First-principles data

TaNb<sub>2</sub>C<sub>3</sub> in Immm, under uniaxial strain of -2.25% in the [001] direction by DFT-PBEsol → atomic volume 10.8 Å³/atom
ordered Sn<sub>0.125</sub>Ge<sub>0.625</sub>Si<sub>0.25</sub> in R3m, (0001) in-plane biaxial strain of -0.75% by DFT-PBE → atomic volume 24.1 Å³/atom
CaIn<sub>2</sub>P<sub>2</sub> in P6<sub>3</sub>/mmc by DFT-PBEsol (remark: without LO-TO splitting) → highest-frequency Γ mode without LO–TO splitting 294 cm^-1
ordered LiTa<sub>0.5</sub>Nb<sub>0.5</sub>N<sub>2</sub> in C2/m by MACE-MPA-0 (machine-learned potential) → formation energy from the elements -1.00 eV/atom
Sr2OTe in R-3m by DFT-PBE → atomic volume 26.5 Å³/atom
tetragonal zirconium oxide, (001) in-plane biaxial strain of -2.4% by GW (G0W0 from PBE) → theoretical direct gap E<sub>g</sub>,dir 5.838 eV; vs observed: ZrO2 (tetragonal, P42/nmc): smallest direct gap = 5.87 eV (film, nanostructure, 5 nm layers in Al2O3 nanolaminate, Al2O3 absorption subtracted, optical transmission and reflection)
ordered Ga<sub>0.625</sub>Sc<sub>0.375</sub>N in P3m1, at the lattice parameters of Ga<sub>5</sub>Al<sub>3</sub>N<sub>8</sub> by DFT-PBE → lowest optical phonon frequency at Γ (imaginary shown as negative) 31.26 cm^-1, average high-frequency dielectric constant 6.149, directionally averaged long-wavelength refractive index 2.480, birefringence (n<sub>e</sub> − n<sub>o</sub>) -0.016
TlCu2TaS4 in Ama2, +1.2% biaxial strain in the (001) plane by DFT-PBEsol → a 7.375 Å, b 18.18 Å, lattice parameter c 5.470 Å, mass density 5.800 g/cm3, mean distance to the closest neighbouring atom 2.397 Å, distance from thallium to the closest atom in its first coordination shell 3.083 Å; vs observed: TlCu2TaS4 (Ama2): a = 7.387, b = 18.092, c = 5.523 Å (diffraction, on the paper's own axes)
Ge5C in P-62m by GFN1-xTB (tight binding) → average DOS within approximately ±0.4 eV of the Fermi level 0.067 states/eV per atom
BaNa<sub>2</sub>S<sub>2</sub> in P-3m1 by DFT-PBEsol → static dielectric constant κ 9.9
ordered Cs<sub>0.5</sub>K<sub>0.5</sub>Br<sub>0.5</sub>I<sub>0.5</sub> in P4mm by WC (remark: doubtful) → directionally averaged hole effective mass (harmonic mean) 1.416 mₑ
perovskite cesium cadmium fluoride, shear strain of +3.6% between the [001] and [110] directions by DFT-PBE (remark: without LO-TO splitting) → highest-frequency Γ mode without LO–TO splitting 338 cm^-1